{"formula": "Hf2IrAgSn2", "sg": "R3m", "xc": "PET-OMat-S+D3(BJ) (machine-learned potential)", "elastic stiffness constant C44 [GPa]": 46.21, "Poisson's ratio from the Hill-averaged bulk and shear moduli": 0.319, "polycrystalline P-wave velocity [km s⁻¹]": 4.077, "transverse elastic wave velocity in the polycrystal [km s⁻¹]": 2.103, "Debye temperature from elastic constants [K]": 252.3}
{"formula": "tetragonal Cl6 K1 P1 Sn2", "sg": "#123", "case": "lattice fixed to that of RbSn2PCl6", "xc": "DFT-PBEsol", "calculated band-gap energy [eV]": 0.00}
{"formula": "hexagonal Hf1 Zr1", "sg": "#187", "case": "+1% equibiaxial strain in (0001)", "xc": "SevenNet-l3i5 (machine-learned potential)", "frequency of the lowest Γ-point optical mode (negative values denote imaginary frequencies) [cm-1]": 67.89}
{"formula": "ScAu2", "sg": "I4/mmm", "xc": "DFT (r2SCAN)", "cell volume per atom [Å³/atom]": 18.4}
{"formula": "rhombohedral Cl4 Cs1 La1", "sg": "#166", "xc": "SevenNet-l3i5 (machine-learned potential)", "frequency of the lowest Γ-point optical mode (negative values denote imaginary frequencies) [cm-1]": 38.80}
{"formula": "S2 Si1", "case": "2D sheet, lattice fixed to that of GeS2", "xc": "PBE+SOC", "conduction band minimum below the vacuum level [eV]": 4.11}
{"formula": "trigonal Au1 Cr1 Se2", "sg": "#164", "xc": "MACE-MPA-0 (machine-learned potential)", "frequency of the lowest Γ-point optical mode (negative values denote imaginary frequencies) [cm-1]": -42.84}
{"formula": "Zr2NbN3", "sg": "Immm", "case": "+1.2% biaxial strain in the (001) plane", "xc": "PET-MAD-S 1.6 (machine-learned potential)", "strain-induced change in total energy [meV/atom]": 3.736, "mean in-plane stress σ∥ (positive = tensile) [GPa]": 4.203}
{"formula": "Re1 Se4 Ta1", "case": "2D sheet", "xc": "DFT-PBE", "valence band maximum below the vacuum level [eV]": 5.20}
{"formula": "Sr2N", "sg": "R-3m", "xc": "DFT (r2SCAN)", "density of states N(E) averaged over approximately EF ± 0.2 eV [states/eV per atom]": 0.291, "average Fermi velocity [10⁵ m/s]": 5.125}
{"formula": "hexagonal In1 La2", "sg": "#194", "case": "+3% equibiaxial strain in (0001)", "xc": "DFT-PBEsol", "cell volume per atom [Å³/atom]": 32.3}
{"formula": "hexagonal Mg1 Mn6 Sn6", "sg": "#191", "xc": "DFT (r2SCAN)", "magnetization M [μB/atom]": 1.28}
{"formula": "S2 W1", "case": "2D sheet", "xc": "DFT (r2SCAN)", "remark": "without LO-TO splitting", "top zone-centre optical mode [cm-1]": 436}
{"formula": "rhombohedral C2 Ge1 Si2", "sg": "#160", "xc": "vdW-DF", "density of states N(E) averaged over approximately EF ± 0.2 eV [states/eV per atom]": 0.257}
{"formula": "tetragonal Ge1 O8 Pb2 Si1", "sg": "#82", "xc": "DFT-PBEsol", "cell volume per atom [Å³/atom]": 11.0}
{"formula": "monoclinic C1 Hf2 N3 Nb2", "sg": "#6", "xc": "DFT-PBEsol", "cell volume per atom [Å³/atom]": 11.1}
{"formula": "hexagonal N3 Nb1 Ta2", "sg": "#174", "xc": "MACE-MPA-0 (machine-learned potential)", "remark": "without LO-TO splitting", "top zone-centre optical mode [cm-1]": 547}
{"formula": "monoclinic Mg5 S6 Zn1", "sg": "#12", "case": "-1% strain applied along the [100] axis", "xc": "DFT (r2SCAN)", "electron effective mass [m₀]": 0.42}
{"formula": "tetragonal Ba3 O9 Sn1 Zr2", "sg": "#123", "xc": "DFT-PBE", "remark": "doubtful: it includes the strain energy of another functional's geometry", "ΔEf [eV atom⁻¹]": -2.87}
{"formula": "orthorhombic Ge11 Sn5", "sg": "#25", "case": "-1.5% equibiaxial strain in (010)", "xc": "DFT-PBEsol", "maximum first-shell Sn–neighbour separation r_max [Å]": 2.651, "perpendicular strain ε⊥ along the (010) normal [%]": 1.039}
{"formula": "Bi2 Mn1 Te4", "case": "2D sheet, isotropic in-plane strain of +6%", "xc": "rSCAN", "magnetization M [μB/atom]": 0.71}
{"formula": "trigonal Al1 As1 B3 N3", "sg": "#156", "case": "at p = 1 GPa", "xc": "r2SCAN+D3(BJ)", "a-axis length [Å]": 2.661, "c lattice constant [Å]": 14.07, "D_calc [g cm⁻³]": 3.394, "average nearest-neighbour interatomic distance [Å]": 1.753, "smallest first-neighbour distance of arsenic [Å]": 2.174, "maximum first-shell As–neighbour separation r_max [Å]": 2.174}
{"formula": "Cd2SSe", "sg": "P4/nmm", "xc": "rev-vdW-DF2", "cell volume per atom [Å³/atom]": 21.8}
{"formula": "orthorhombic Br3 Cl3 Cs2 Tl2", "sg": "#42", "xc": "PBEsol+D3(BJ)", "calculated band-gap energy [eV]": 0.59}
{"formula": "hexagonal close-packed Ni", "measured": "Ni (Fm-3m): volume = 10.94 Å³/atom (293 K, diffraction)", "xc": "MEAM (force field)", "cell volume per atom [Å³/atom]": 10.9}
{"formula": "AuAsTe2", "sg": "P3m1", "xc": "DFT-PBE", "ΔEf [eV atom⁻¹]": 0.09}
{"formula": "Hg4S2SeTe", "sg": "P3m1", "case": "on the lattice of Cd4S2SeTe", "xc": "DFT-PBEsol", "average nearest-neighbour interatomic distance [Å]": 2.572, "⟨dNN⟩ (Hg site, 4-fold coordination) [Å]": 2.622}
{"formula": "w-BN", "measured": "BN (F-43m): volume = 5.91 Å³/atom (diffraction)", "xc": "optB88-vdW", "cell volume per atom [Å³/atom]": 6.0}
{"formula": "orthorhombic As5 Ga1 In4", "sg": "#44", "xc": "DFT-PBEsol", "D_calc [g cm⁻³]": 5.544, "average nearest-neighbour interatomic distance [Å]": 2.564, "a-axis length [Å]": 4.245, "lattice parameter b [Å]": 21.24, "c lattice constant [Å]": 6.002, "⟨dNN⟩ (As site, 4-fold coordination) [Å]": 2.602}
{"formula": "tetragonal F4 Mg1 Zn1", "sg": "#113", "xc": "DFT-PBE", "calculated minimum direct band gap [eV]": 4.982}
{"formula": "orthorhombic Hf1 Mo1 Si4 Ti2", "sg": "#47", "xc": "DFT-PBE", "density of states N(E) averaged over approximately EF ± 0.2 eV [states/eV per atom]": 0.606}
{"formula": "post-perovskite CaIrO3", "case": "-0.8% equibiaxial strain in (001)", "xc": "SevenNet-l3i5 (machine-learned potential)", "strain-induced change in total energy [meV/atom]": 1.420, "mean in-plane stress σ∥ (positive = tensile) [GPa]": -2.433}